Computed values

| Crystal | Space group | Case | Functional | Result | measured |
|---|---|---|---|---|---|
| SrAg2GaSn | Imm2 | - | DFT-PBEsol | unit-cell parameter a 4.334 Å; unit-cell edge length b 4.479 Å; c-axis lattice parameter 11.70 Å; mass per unit volume 7.189 g/cm3; mean NN distance 2.770 Å | - |
| PtCoY2C | P4/mmm | - | DFT-r2SCAN | unit-cell parameter a 4.956 Å; c-axis lattice parameter 3.563 Å; mass per unit volume 8.422 g/cm3; mean NN distance 2.314 Å; average nearest-neighbor distance around C (CN = 2) 1.782 Å | - |
| Al3As2Sb | I-4m2 | -1.5% biaxial strain in the (001) plane | DFT-r2SCAN | unit-cell parameter a 4.074 Å; c-axis lattice parameter 17.76 Å; mass per unit volume 3.971 g/cm3; mean NN distance 2.496 Å; shortest Al–X distance (X in the first shell) 2.471 Å; maximum first-shell Al–neighbour separation r_max 2.614 Å | - |
| AlTiSr2O6 | Fm-3m | - | DFT-r2SCAN | unit-cell parameter a 7.710 Å; mass per unit volume 5.016 g/cm3; mean NN distance 2.070 Å | - |
| Y3SbTe2 | Immm | - | DFT-r2SCAN | unit-cell parameter a 4.373 Å; unit-cell edge length b 6.168 Å; c-axis lattice parameter 13.15 Å; mass per unit volume 6.028 g/cm3; mean NN distance 3.055 Å | - |
| hcp Ir | P63/mmc | +3.6% biaxial strain in the (11-20) plane | DFT-r2SCAN | unit-cell parameter a 2.790 Å; c-axis lattice parameter 4.579 Å; mass per unit volume 21.31 g/cm3; mean NN distance 2.670 Å; shortest Ir–X distance (X in the first shell) 2.670 Å; maximum first-shell Ir–neighbour separation r_max 2.807 Å | unstrained Ir (Fm-3m): density 22.5 g/cm³ (given as specific gravity) |
| TiRhAs | F-43m | -1% uniaxial strain along [111] | DFT-HSE06 | unit-cell parameter a 5.816 Å; mass per unit volume 7.622 g/cm3; mean NN distance 2.505 Å; shortest Ti–X distance (X in the first shell) 2.502 Å; maximum first-shell Ti–neighbour separation r_max 2.524 Å; ⟨ε⊥⟩ 0.301 % | - |
| Mo2TiSe6 | P3m1 | -1.5% biaxial strain in the (0001) plane | r²SCAN+D3(BJ) | unit-cell parameter a 3.308 Å; c-axis lattice parameter 19.38 Å; mass per unit volume 6.452 g/cm3; mean NN distance 2.523 Å; shortest Mo–X distance (X in the first shell) 2.524 Å; maximum first-shell Mo–neighbour separation r_max 2.526 Å | - |
| BaWN3 | C2/m | - | DFT-r2SCAN | unit-cell parameter a 13.84 Å; unit-cell edge length b 3.896 Å; c-axis lattice parameter 6.498 Å; mass per unit volume 7.145 g/cm3; mean NN distance 1.912 Å; interaxial angle β in the conventional cell 105.5 degrees | - |
| Pt3ScLu2Li3Ge3 | Imm2 | - | DFT-r2SCAN | unit-cell parameter a 4.493 Å; unit-cell edge length b 13.49 Å; c-axis lattice parameter 6.364 Å; mass per unit volume 10.50 g/cm3; mean NN distance 2.716 Å | - |
| BeO (beryllia) | I4/m | - | DFT-r2SCAN | unit-cell parameter a 6.794 Å; c-axis lattice parameter 2.769 Å; mass per unit volume 2.600 g/cm3; mean NN distance 1.579 Å; shortest O–X distance (X in the first shell) 1.579 Å; maximum first-shell O–neighbour separation r_max 1.672 Å | BeO (P63mc): density 2.9 g/cm³ (293 K) |
| SnCuRhTi | F-43m | - | DFT-r2SCAN | unit-cell parameter a 6.268 Å; mass per unit volume 8.984 g/cm3; mean NN distance 2.714 Å | - |
| I | P2/c | -1% biaxial strain in the (001) plane | rVV10 | unit-cell parameter a 4.397 Å; unit-cell edge length b 4.668 Å; c-axis lattice parameter 9.010 Å; mass per unit volume 5.021 g/cm3; mean NN distance 3.005 Å; shortest I–X distance (X in the first shell) 3.005 Å | unstrained I (I2 molecular solid, Cmce): density 4.93 g/cm³ (298 K) |
| CrMoV2 | F-43m | - | DFT-r2SCAN | unit-cell parameter a 5.965 Å; mass per unit volume 7.819 g/cm3; mean NN distance 2.583 Å; shortest Cr–X distance (X in the first shell) 2.583 Å; maximum first-shell Cr–neighbour separation r_max 2.583 Å | - |
| PbCa2Br6 | C2/m | -1.2% biaxial strain in the (001) plane | r²SCAN+D3(BJ) | unit-cell parameter a 17.40 Å; unit-cell edge length b 4.237 Å; c-axis lattice parameter 8.137 Å; mass per unit volume 4.272 g/cm3; mean NN distance 2.908 Å; shortest Br–X distance (X in the first shell) 2.891 Å | - |
| ordered TlCd0.5Zn0.5F3 | P4/mmm | +1.2% biaxial strain in the (001) plane | DFT-r2SCAN | unit-cell parameter a 4.351 Å; c-axis lattice parameter 8.381 Å; mass per unit volume 7.331 g/cm3; mean NN distance 2.254 Å; shortest F–X distance (X in the first shell) 1.928 Å; maximum first-shell F–neighbour separation r_max 2.176 Å | - |
| kesterite ZnAg2GeSe4 | - | - | DFT-r2SCAN | unit-cell parameter a 6.006 Å; c-axis lattice parameter 11.01 Å; mass per unit volume 5.599 g/cm3; mean NN distance 2.460 Å; average nearest-neighbor distance around Ag (CN = 4) 2.652 Å | - |
| AuAgY2Ca2Te6 | Amm2 | -1% biaxial strain in the (001) plane | DFT-r2SCAN | unit-cell parameter a 11.31 Å; unit-cell edge length b 4.260 Å; c-axis lattice parameter 14.60 Å; mass per unit volume 6.269 g/cm3; mean NN distance 2.901 Å; shortest Te–X distance (X in the first shell) 2.741 Å | - |
| CrB-type VB | Cmcm | -0.8% uniaxial strain along [010] | DFT-r2SCAN | unit-cell parameter a 3.035 Å; unit-cell edge length b 7.941 Å; c-axis lattice parameter 2.959 Å; mass per unit volume 5.751 g/cm3; mean NN distance 2.005 Å; shortest V–X distance (X in the first shell) 2.223 Å | VB (Cmcm): a = 3.059, b = 8.046, c = 2.971 Å (polycrystal, X-ray diffraction, on the paper's own axes); unstrained VB (Cmcm): density 5.6 g/cm³ (specific gravity) |
| ZrS2 (zirconium(IV) sulfide) | R-3m | - | r²SCAN+rVV10 | unit-cell parameter a 3.679 Å; c-axis lattice parameter 17.97 Å; mass per unit volume 3.675 g/cm3; mean NN distance 2.566 Å | ZrS2 (hexagonal, P-3m1): density 3.82 g/cm³ (theoretical density) |
| AgMg3Ba2 | R-3m | - | DFT-r2SCAN | unit-cell parameter a 6.361 Å; c-axis lattice parameter 16.29 Å; mass per unit volume 3.974 g/cm3; mean NN distance 3.380 Å | - |
| LuBaO6I | P312 | - | DFT-HSE06 | unit-cell parameter a 5.552 Å; c-axis lattice parameter 5.580 Å; mass per unit volume 5.966 g/cm3; mean NN distance 2.009 Å; shortest O–X distance (X in the first shell) 1.877 Å; maximum first-shell O–neighbour separation r_max 1.877 Å | - |
| CO2 | P42/mnm | at 6 GPa | HSE06+D3 | unit-cell parameter a 3.887 Å; c-axis lattice parameter 4.415 Å; mass per unit volume 2.192 g/cm3; mean NN distance 1.159 Å; shortest O–X distance (X in the first shell) 1.159 Å; maximum first-shell O–neighbour separation r_max 1.159 Å | CO2 (solid, Pa-3) at ambient pressure: density 1.56 g/cm³ (solid) |
| beta′-molybdenum(VI) oxide | P2_1/c | -2% biaxial strain in the (001) plane | DFT-PBEsol | unit-cell parameter a 7.112 Å; unit-cell edge length b 7.495 Å; c-axis lattice parameter 10.57 Å; mass per unit volume 4.547 g/cm3; mean NN distance 1.769 Å; shortest Mo–X distance (X in the first shell) 1.724 Å | MoO3 (P21/c): a = 7.425 Å (neutron powder diffraction, on the paper's own axes); unstrained MoO3 (rhombic, Pnma): density 4.7 g/cm³ |
| CdSe (cadmium selenide) | Fm-3m | - | DFT-r2SCAN | unit-cell parameter a 5.691 Å; mass per unit volume 6.897 g/cm3; mean NN distance 2.846 Å; average nearest-neighbor distance around Cd (CN = 6) 2.846 Å | CdSe (hexagonal, P63mc): density 5.67 g/cm³ |
| GeCu2O4 | C2/c | - | DFT-HSE06 | unit-cell parameter a 7.863 Å; unit-cell edge length b 7.865 Å; c-axis lattice parameter 9.913 Å; mass per unit volume 5.715 g/cm3; mean NN distance 1.816 Å; shortest Cu–X distance (X in the first shell) 1.939 Å | - |
| ordered In0.25Al0.75Sb | Pmm2 | -0.8% uniaxial strain along [100] | DFT-r2SCAN | unit-cell parameter a 4.397 Å; unit-cell edge length b 8.872 Å; c-axis lattice parameter 6.284 Å; mass per unit volume 4.625 g/cm3; mean NN distance 2.689 Å; shortest Al–X distance (X in the first shell) 2.666 Å | - |
| Ca5SrP3At3 | Cm | at 1.5 GPa | DFT-r2SCAN | unit-cell parameter a 7.489 Å; unit-cell edge length b 12.97 Å; c-axis lattice parameter 7.945 Å; mass per unit volume 4.582 g/cm3; mean NN distance 2.978 Å; shortest P–X distance (X in the first shell) 2.822 Å | - |
| KHS (potassium hydrogen sulfide) | P2_1/m | +1.2% biaxial strain in the (001) plane | DFT-r2SCAN | unit-cell parameter a 4.407 Å; unit-cell edge length b 4.987 Å; c-axis lattice parameter 6.565 Å; mass per unit volume 1.692 g/cm3; mean NN distance 1.879 Å; shortest H–X distance (X in the first shell) 1.345 Å | KHS (P21/m): a = 4.306, b = 4.91, c = 6.538 Å (4 K, neutron powder diffraction, on the paper's own axes); unstrained KHS (B22, R-3m): density 1.71 g/cm³ |
| C2F6O3 | P-1 | at 3 GPa | r²SCAN+D3(BJ) | unit-cell parameter a 4.488 Å; unit-cell edge length b 7.010 Å; c-axis lattice parameter 7.366 Å; mass per unit volume 2.729 g/cm3; mean NN distance 1.343 Å; shortest O–X distance (X in the first shell) 1.385 Å | - |
| SbTe5 | P2/m | - | DFT-r2SCAN | unit-cell parameter a 5.845 Å; unit-cell edge length b 4.279 Å; c-axis lattice parameter 8.040 Å; mass per unit volume 6.293 g/cm3; mean NN distance 2.978 Å; interaxial angle β in the conventional cell 94.54 degrees | - |
| ZnMnLa6N2 | I4/mmm | +2.4% biaxial strain in the (110) plane | DFT-PBEsol | unit-cell parameter a 5.368 Å; c-axis lattice parameter 16.56 Å; mass per unit volume 6.839 g/cm3; mean NN distance 2.613 Å; shortest Zn–X distance (X in the first shell) 3.203 Å; maximum first-shell Zn–neighbour separation r_max 3.203 Å | - |